SrCr2O7 (P42/nmc): calculated and measured properties

Volume: calculated: r2SCAN+U 14.93 Å³/atom; r²SCAN 14.92 Å³/atom | lab: 14.85 Å³/atom (diffraction)